Calculated properties

crystal	space group	system	functional	atomic volume [Å³ per atom]	measured
Zr₆CSb	R3̄	-	r²SCAN	21.0	-
InGaZnO4	Imma	-	PET-OMat-S (machine-learned potential)	12.0	-
VNbHfN₃	P312	-	BEEF-vdW	10.8	-
Ga₅ZnZr₂	Cmmm	-	r²SCAN	17.2	-
InGa₂AsSb₂	Imm2	+4.5% uniaxial strain along [001]	N12	29.0	-
monoclinic BiBa₂SbO₆	-	+3% uniaxial strain along [100]	PET-OMat-S (machine-learned potential)	16.5	unstrained BiBa2SbO6 (C2/m): volume 15.54 Å³/atom (diffraction)
InIrBe₄	F4̄3m	-	SevenNet-0+D3(BJ) (machine-learned potential)	10.3	-
TiTaGe	I4/mmm	-	r²SCAN	16.2	-